Simulation summary

When orthorhombic Cu₂SnTe₃ (Imm2) ((001) biaxial strain, ε∥ = +1.6%, ε⊥ = 0) is calculated with r²SCAN, the D(E) averaged from about 0.2 eV below to about 0.2 eV above EF is 0.107 states/eV per atom, the energy difference ΔE with respect to the unstrained lattice is 4.974 meV per atom and the mean in-plane normal stress in the tension-positive convention is 1.664 GPa.
When hexagonal CdTi (P6̄m2) (using the MgTi cell parameters) is calculated with GGA-PBEsol, the D(E) averaged from about 0.2 eV below to about 0.2 eV above EF is 0.774 states/eV per atom, the direction-averaged Drude plasma frequency is 3.251 eV, the basal-plane Drude plasma energy ħω_p is 3.930 eV, the orientationally averaged ρλ figure of merit is 19.52 10⁻¹⁶ Ω m² and the bulk resistivity × MFP, basal plane is 13.53 10⁻¹⁶ Ω m².
We ran HISS on hexagonal Zr₄SnPN₂ (P6̄m2) and found that its D(E) averaged from about 0.2 eV below to about 0.2 eV above EF is 0.252 states/eV per atom.
We ran r2SCAN+SOC on trigonal CaMn₂P₂ (P3̄m1) ([0001] axis strained uniaxially by -1.5%) and found that its D(E) averaged from about 0.2 eV below to about 0.2 eV above EF is 0.642 states/eV per atom, its maximum spin magnetic moment on a single atom is 2.997 μ_B and its maximum absolute m_orb over all atomic sites is 0.006 μ_B. In the lab, unstrained CaMn2P2 (P-3m1) shows an ordered moment of 4.2 μB (single crystal, for Mn, 6 K, single-crystal neutron diffraction).
When tetragonal CuTi₂As₃ (P4̄m2) is calculated with r2SCAN+SOC, the D(E) averaged from about 0.2 eV below to about 0.2 eV above EF is 0.507 states/eV per atom.
We ran MS-PBEl on cubic PtAg₃ (Pm3̄m) and found that its D(E) averaged from about 0.2 eV below to about 0.2 eV above EF is 0.349 states/eV per atom and its Fermi-surface average of vF is 8.258 10⁵ m/s.
When TiVGe (I4/mmm) (-0.5% uniaxial strain along [100]) is calculated with r²SCAN, the D(E) averaged from about 0.2 eV below to about 0.2 eV above EF is 0.519 states/eV per atom, the energy difference ΔE with respect to the unstrained lattice is 0.051 meV per atom and the stress along the uniaxial loading direction (positive for tension) is -0.214 GPa.
When Si5C (P3m1) (on the lattice of Ge5C) is calculated with WC, the D(E) averaged from about 0.2 eV below to about 0.2 eV above EF is 0.069 states/eV per atom.
We ran optB88-vdW on Pt2Ge (P-62m) (on the lattice of Ni2Ge) and found that its D(E) averaged from about 0.2 eV below to about 0.2 eV above EF is 0.177 states/eV per atom.
We ran GGA-PBEsol on tetragonal Nb₅VIn₂ (I4/mmm) and found that its D(E) averaged from about 0.2 eV below to about 0.2 eV above EF is 0.606 states/eV per atom.
We ran LDA on trigonal PbGe₂Si₅ (P3m1) and found that its D(E) averaged from about 0.2 eV below to about 0.2 eV above EF is 0.162 states/eV per atom, its Hill shear modulus is 41.31 GPa, its Young's modulus (Voigt–Reuss–Hill average) is 105.2 GPa, its C11 is 133.6 GPa, its C12 is 59.60 GPa and its C13 is 37.56 GPa.
When orthorhombic InAlPBi (Pmc2₁) is calculated with MS1, the D(E) averaged from about 0.2 eV below to about 0.2 eV above EF is 0.024 states/eV per atom.
When Nb4Ru (Fmmm) is calculated with HSE06, the D(E) averaged from about 0.2 eV below to about 0.2 eV above EF is 0.823 states/eV per atom.
We ran AM05 on hexagonal Zr₆Ga₂P (P6̄2m) and found that its D(E) averaged from about 0.2 eV below to about 0.2 eV above EF is 0.958 states/eV per atom.
We ran LDA+SOC on AgCuSb (F-43m) (-1.5% biaxial strain in the (001) plane) and found that its D(E) averaged from about 0.2 eV below to about 0.2 eV above EF is 0.345 states/eV per atom and its Fermi-surface average of vF is 9.422 10⁵ m/s.
When cubic MgLaCu₂ (Fm3̄m) (biaxially strained by +1.2% in the (111) plane) is calculated with HSE06, the D(E) averaged from about 0.2 eV below to about 0.2 eV above EF is 0.707 states/eV per atom, the Fermi-surface average of vF is 4.686 10⁵ m/s and the mean in-plane normal stress in the tension-positive convention is 0.241 GPa.